Calculations on LuMo5 [P4/mmm] with HSE06 yield a lowest optical phonon at the zone centre (negative if imaginary) of 60.98 cm⁻¹. Calculations on trigonal ordered Zr0.5Ti0.5N [P-3m1] with PBEsol yield an energy of formation of -1.79 eV/atom. Calculations on cubic LiVOsSi [F-43m] with vdW-DF-cx yield an energy of formation of -0.44 eV/atom. Calculations on trigonal Ti3W3Al2C4 [P3m1] with PBEsol yield a lowest optical phonon at the zone centre (negative if imaginary) of 58.23 cm⁻¹, a resistivity from phonons at 300 K (in the basal plane) of 47.12 μΩ cm, a resistivity from phonons at 300 K (along c) of 544.4 μΩ cm, an electron-phonon coupling constant λ of 0.450 and an electrons' mean free path at 300 K of 3.176 nm. With r²SCAN+SOC, we obtain for SnGe8Pb3 [Pmm2] (remark: doubtful: it includes the strain energy of another functional's geometry) an energy of formation of 0.16 eV/atom. With HSE06, we obtain for rhombohedral thallium hexafluorophosphate (TlPF6) [R-3] (at the lattice parameters of TlAsF6) (remark: doubtful) a computed smallest direct gap of 7.634 eV. With PBEsol, we obtain for rhombohedral Ca3Sc4O9 [R3] an energy of formation of -3.36 eV/atom. Calculations on Ca6HfO8 [Fm-3m] with r2SCAN yield a lowest optical phonon at the zone centre (negative if imaginary) of 121.5 cm⁻¹, a mean lattice thermal conductivity at 300 K of 7.820 W/(m K) and a mean lattice thermal conductivity at 300 K with a single isotope of each element of 7.885 W/(m K). Calculations on cubic TaPtCu4 [F-43m] with r²SCAN+rVV10 yield a volume of 12.6 Å³/atom. With HSE06, we obtain for B2 IrAl [Pm-3m] (-2.25% uniaxial strain along [001], other dimensions held) (remark: without LO-TO splitting) a top optical phonon of 309 cm-1. With PBEsol+DMFT, we obtain for MoIn4 [Im-3m] a largest lasting moment of a d shell in the paramagnet of 0.077 μB, a largest instantaneous moment of a d shell of 1.790 μB and a mass enhancement of the quasiparticles of 1.101. Calculations on monoclinic RbCsAg3AuAs2 [Cm] with r2SCAN yield a mean distance from the As site to its 4 nearest neighbours of 2.474 Å. With WC, we obtain for rhombohedral CaPdLiZn [R3m] a density of states within about 0.2 eV of the Fermi level of 0.459 states/eV per atom and a mean Fermi velocity of 6.222 10⁵ m/s. With PBEsol, we obtain for rhombohedral SrCdO2 [R-3m] a mean electron mass of 0.26 m_e. With PBEsol, we obtain for Cd2Zn2S3Te [R3m] (-3% biaxial strain in the (0001) plane) an energy relative to the unstrained cell of 14.08 meV/atom and a mean in-plane stress, positive in tension of -3.283 GPa. With evGW0@PBEsol, we obtain for orthorhombic BaSr2S3 [Immm] a computed smallest direct gap of 3.377 eV. Calculations on triclinic Cs2V2TeSSe4 [P1] with r²SCAN-L yield a computed band gap of 0.00 eV. Calculations on scheelite-type hafnium silicate [I4_1/a] ((110)-plane biaxial strain: -1.2%) with r2SCAN yield a static permittivity of 13.7. In the lab, unstrained HfSiO4 (I41/amd) shows a static permittivity of 9.71 (powder, LCR meter at 1 MHz). Calculations on cubic ordered Nb3Al0.5Ga0.5 [Pm-3] with LDA yield a density of states within about 0.2 eV of the Fermi level of 1.450 states/eV per atom. Calculations on Mo3WO12 [P1] (-1.5% biaxial strain in the (001) plane) with HSE06 yield a computed band gap of 2.90 eV. With r2SCAN, we obtain for rhombohedral MgInAlO4 [R3m] (ε_[0001] = +2%, uniaxial) a lattice constant a of 3.262 Å, a lattice constant c of 25.61 Å, a density of 4.859 g/cm³, a mean distance to the nearest neighbour of 1.952 Å, a shortest distance from Al to its first shell of neighbours of 1.878 Å and a longest distance from Al to its first shell of neighbours of 1.883 Å. Calculations on rhombohedral barium hexafluorostannate (BaSnF6) [R-3m] with vdW-DF2 yield a volume of 16.1 Å³/atom. Calculations on Cu2AlTlSe4 [I-4] with HSE12s yield a computed band gap of 0.87 eV. Calculations on tetragonal CaMg3La2 [P4/mmm] with WC yield a volume of 30.0 Å³/atom. Calculations on monoclinic germanium (Ge) [C2/m] with r2SCAN yield a volume of 23.8 Å³/atom. In experiments on Ge (Fd-3m), the volume is 22.64 Å³/atom (298 K, diffraction). Calculations on monoclinic BaSr5SSe3Te2 [Cm] (ε_[100] = -1.6%, uniaxial) with HSE06 yield a computed band gap of 2.60 eV. With B3LYP, we obtain for rhombohedral magnesium telluride (MgTe) [R3m] a computed smallest direct gap of 3.715 eV. In the lab, MgTe (F-43m) shows a band gap of 3.6 eV. With HSE06, we obtain for trigonal YCuS2 [P3m1] a computed band gap of 2.48 eV. Calculations on orthorhombic AgInSTe [I2_12_12_1] with r2SCAN (remark: without LO-TO splitting) yield a top optical phonon of 290 cm-1. Calculations on orthorhombic In2GaAlAs4 [Pmm2] with LDA yield a computed smallest direct gap of 0.201 eV. With PET-OMAD-S (machine-learned potential), we obtain for trigonal TaSi2C3 [P3m1] an energy of formation of -0.02 eV/atom. Calculations on Sb2Ga2S5Se [C2] with SevenNet-l3i5 (machine-learned potential) (remark: without LO-TO splitting) yield a top optical phonon of 359 cm-1.